Computed values

RbBiO<sub>2</sub> (001) [C2/c, No. 15], film thickness 5.0 Å | DFT (PBEsol) | ionization potential (IP): 4.40 eV
SnCdTe<sub>2</sub> (11-20) [R-3m, No. 166], film thickness 4.4 Å | DFT (PBEsol) | average nearest-neighbor distance ⟨d<sub>NN</sub>⟩: 2.810 Å | slab thickness between the outermost nuclei: 2.490 Å | closest atom–atom distance: 2.782 Å
GeC<sub>5</sub> (11-20) [P3m1, No. 156], film thickness 8.3 Å | rev-vdW-DF2 (remark: doubtful: it includes the strain energy of another functional's geometry) | γ<sub>surf</sub>: 0.80 J/m2
bcc Fe (110) [Im-3m, No. 229], film thickness 5.9 Å | DFT (PBE) | DOS within ~0.2 eV of E<sub>F</sub>: 1.168 states/eV per atom | electron spin polarization in an energy window around E<sub>F</sub>: -11.39 % | largest single-site spin moment (m<sub>max</sub>): 2.526 Bohr magnetons
Ti<sub>3</sub>NbN<sub>4</sub> [Cmmm, No. 65] | DFT (PBEsol) | DOS within ~0.4 eV of E<sub>F</sub>: 0.425 states/eV per atom | polycrystalline shear modulus in the Voigt-Reuss-Hill approximation: 190.2 GPa | VRH Young's modulus: 473.2 GPa | polycrystalline Poisson's ratio ν (Hill average): 0.244
MgCdZn2O4 [Pm], neutral Cd-on-Mg antisite, 32-atom cell | DFT (PBEsol) | calculated widest band gap in the vicinity of the Fermi level: 0.546 eV | calculated ε(lowest unoccupied) − ε(highest occupied): 0.546 eV
Sn2SeTe [P21/m] | HSE06@PBE | calculated bandgap: 0.85 eV
rock-salt BaTe [Fm-3m], neutral Te vacancy, 32-atom cell, Te-rich | MACE-MPA-0 (machine-learned potential) | defect formation energy: 3.50 eV
Ga<sub>2</sub>AlAs<sub>2</sub>Sb (010) [Cm, No. 8], film thickness 8.4 Å | DFT (LDA) | electron affinity (EA): 4.09 eV
ZrTiO4 [Pmc21], (110) surface, 7.1 Å film | DFT (PBEsol) | ionization potential (IP): 7.52 eV
alpha-cristobalite SiO<sub>2</sub> (100), film thickness 5.0 Å | DFT (PBEsol) | electron affinity (EA): 2.87 eV; vs experiment: SiO2 (phase not stated): electron affinity = 0.9 eV
CrVP2 [Imm2], (010) surface, 7.9 Å film | DFT (LDA) (remark: doubtful) | work function Φ: 4.96 eV
Mg<sub>2</sub>Br<sub>3</sub>Cl, nanosheet | DFT (PBEsol) | electron affinity (EA): 3.18 eV
layered LiCoO2 [R-3m], neutral O vacancy, 28-atom cell, from the pure elements | DFT (PBEsol) | defect formation energy: 3.36 eV
Ta3SiC4 [P-43m] | DFT (PBE) | mass density: 9.644 g/cm³ | average nearest-neighbor distance ⟨d<sub>NN</sub>⟩: 1.992 Å | a: 4.741 Å | mean nearest-neighbour (NN) distance of silicon for a coordination number of 4: 1.928 Å | mean nearest-neighbour (NN) distance of tantalum for a coordination number of 4: 2.098 Å
Zr2Au [I4/mmm] | DFT (PBEsol) | V/N: 20.5 Å³ per atom; vs experiment: volume = 20.52 Å³/atom (diffraction)